First-principles data

crystal & symmetry & method & atomic volume [Å³ per atom] & observed \\
\hline
monoclinic La2CuFeO6 & P21/c, #14 & r2SCAN+U & 12 & - \\
orthorhombic SrMn2H6 & Imma, #74 & r²SCAN & 10 & - \\
orthorhombic K2Co2Te2Cl & Cmmm, #65 & r2SCAN+rVV10 & 25 & - \\
hexagonal Cs2MgMnF6 & P63mc, #186 & r2SCAN+U & 17 & - \\
rhombohedral KRhS2 & R-3m, #166 & r2SCANh & 20 & - \\
beta-tin monoselenide & - & vdW-DF-cx & 26 & SnSe (Fm-3m): volume 27.27 Å³/atom (diffraction) \\
trigonal ferric arsenate & P3121, #152 & r2SCAN+U & 15 & FeAsO4 (P21/c): volume 12.36 Å³/atom (diffraction) \\
tetragonal lithium bifluoride & I-42d, #122 & GGA-PBE & 11 & - \\